{"formula": "SnZnCu2SeTe3", "sg": "Cm", "case": "(010) surface plane, 4.2-Å-thick slab", "xc": "DFT-LDA", "computed smallest valence-to-conduction band gap at the same k-point [eV]": 0.778}
{"formula": "monoclinic hafnium dioxide", "measured": "smallest direct gap 5.61 eV (monoclinic, powder, 300 K, diffuse reflectance)", "xc": "HSE12", "computed smallest valence-to-conduction band gap at the same k-point [eV]": 6.207}
{"formula": "InHg2AgS4", "sg": "Cm", "case": "(010) surface plane, 8.2-Å-thick slab", "xc": "MS-PBEl", "computed smallest valence-to-conduction band gap at the same k-point [eV]": 1.492}
{"formula": "BaAlSiF", "sg": "P4/nmm", "case": "(100) surface, 4.2 Å film", "xc": "HISS", "computed smallest valence-to-conduction band gap at the same k-point [eV]": 1.293}
{"formula": "Al2GaInN4", "sg": "C2/m", "xc": "DFT (r2SCAN)", "computed smallest valence-to-conduction band gap at the same k-point [eV]": 2.826}
{"formula": "SnGeO3", "sg": "P2_1/c", "case": "sheet, 2-layer", "xc": "HSEsol+SOC", "computed smallest valence-to-conduction band gap at the same k-point [eV]": 3.054, "directional harmonic mean hole mass ⟨1/m_h*⟩⁻¹ [m_0]": 1.024}
{"formula": "CsNa2F3", "sg": "Immm", "case": "(010) surface, 6.9 Å film", "xc": "hybrid DFT (HSE06)", "computed smallest valence-to-conduction band gap at the same k-point [eV]": 6.494}
{"formula": "distorted perovskite calcium hafnium sulfide", "xc": "hybrid DFT (HSE06)", "computed smallest valence-to-conduction band gap at the same k-point [eV]": 2.339}
{"formula": "GaHg2CsTe4", "sg": "I222", "case": "(001) surface plane, 18.9-Å-thick slab", "xc": "rMS-RPBEl", "computed smallest valence-to-conduction band gap at the same k-point [eV]": 1.673}
{"formula": "AlInCu2Te4", "sg": "I-42m", "case": "(100) surface plane, 9.1-Å-thick slab", "xc": "hybrid DFT (HSE06)", "computed smallest valence-to-conduction band gap at the same k-point [eV]": 1.419}
{"formula": "Ag2CaSrAs2", "sg": "P-3m1", "case": "(11-20) surface plane, 11.1-Å-thick slab", "xc": "hybrid DFT (HSE06)", "computed smallest valence-to-conduction band gap at the same k-point [eV]": 0.524}
{"formula": "Zn3SeTe2", "sg": "Cc", "case": "(010) surface, 12.6 Å film", "xc": "hybrid DFT (HSE06)", "computed smallest valence-to-conduction band gap at the same k-point [eV]": 2.430}
{"formula": "LaOH", "sg": "F-43m", "case": "(110) surface, 11.9 Å film", "xc": "hybrid DFT (HSE06)", "computed smallest valence-to-conduction band gap at the same k-point [eV]": 4.409}
{"formula": "stannous oxide", "sg": "P2_12_12_1", "case": "(010) surface plane, 5.4-Å-thick slab", "measured": "bulk SnO (P4/nmm): smallest direct gap 2.27 eV", "xc": "DFT (PBEsol)", "computed smallest valence-to-conduction band gap at the same k-point [eV]": 2.162}
{"formula": "TaS2H", "sg": "R3m", "case": "sheet, 2-layer", "xc": "HSE06+D3", "computed smallest valence-to-conduction band gap at the same k-point [eV]": 3.178}
{"formula": "CuFrAs", "sg": "C2/m", "case": "(010) surface plane, 4.1-Å-thick slab", "xc": "hybrid DFT (HSE06)", "remark": "doubtful", "computed smallest valence-to-conduction band gap at the same k-point [eV]": 0.370}